DFT results

r2SCAN+U+rVV10 predicts that Bi2 Mn1 Ni1 O6 in C2/c, monoclinic has a V/N of 11.6 A^3/atom.
DFT (r2SCAN) predicts that RbAg2SbS4 in P3221 has a V/N of 26.9 A^3/atom. As measured, it has a volume of 26.49 Å³/atom (diffraction).
DFT (r2SCAN) gives B3 Ir2 Mg4 in C2/m, monoclinic a V/N of 14.2 A^3/atom.
DFT (r2SCAN) predicts that In5 La1 Mg1 in P4/mmm, tetragonal has a V/N of 26.9 A^3/atom.
r2SCAN+rVV10 predicts that CaYIr4 in F-43m has a V/N of 17.6 A^3/atom.
DFT (r2SCAN) gives Al1 Fe5 Si4 in P212121, orthorhombic a V/N of 11.2 A^3/atom.
DFT (r2SCAN) predicts that Cu1 Ti3 in P4/mmm, tetragonal has a V/N of 15.7 A^3/atom. Experimentally, Cu1 Ti3 (P4/mmm) has a volume of 15.53 Å³/atom (diffraction).
r2SCAN+U predicts that CoTcSb2O6 in C2/c has a V/N of 12.9 A^3/atom.
DFT (r2SCAN) gives Pt5In2 in Cccm a V/N of 17.1 A^3/atom.
DFT (r2SCAN) gives Ca3 Ga3 Zn2 in Cmcm, orthorhombic a V/N of 22.1 A^3/atom.
DFT (r2SCAN) gives Ba3CrO5 in I4/mcm a V/N of 17.3 A^3/atom.
DFT (r2SCAN) predicts that L12 HoAl3 has a V/N of 18.8 A^3/atom. In experiments on HoAl3 (R-3m), the volume is 18.98 Å³/atom (diffraction).
r2SCANh predicts that Al18 In17 P36 Si1 in Pm, monoclinic has a V/N of 22.6 A^3/atom.
r2SCAN+rVV10 predicts that F2 Hf1 O6 P2 in P-3m1, trigonal has a V/N of 13.3 A^3/atom.
DFT (r2SCAN) predicts that Sr4CaO5 in I4/m has a V/N of 16.5 A^3/atom.
DFT (r2SCAN) gives Ag1 N1 Sc3 in Imma, orthorhombic a V/N of 17.1 A^3/atom.